Simulation summary

Q: What does PET-OMat-S (machine-learned potential) give for hexagonal close-packed Rh?
A: The volume is 14.1 Å³ per atom.
In experiments on Rh (Fm-3m), the volume is 13.75 Å³/atom (diffraction).

Q: What does DFT (r2SCAN) give for rhombohedral Hf2InN [#166] (-1% uniaxial strain along [11-20])?
A: The volume is 16.6 Å³ per atom.

Task: estimate the DFT-PBEsol result for trigonal TiMoSi2C4 [#156].
Answer: volume 11.6 Å³ per atom

Q: What does PET-OMAD-S (machine-learned potential) give for orthorhombic KCNS (+2% uniaxial strain along [100])?
A: The volume is 20.7 Å³ per atom.
Experimentally, unstrained KCNS (Pbcm) has a volume of 20.93 Å³/atom (diffraction).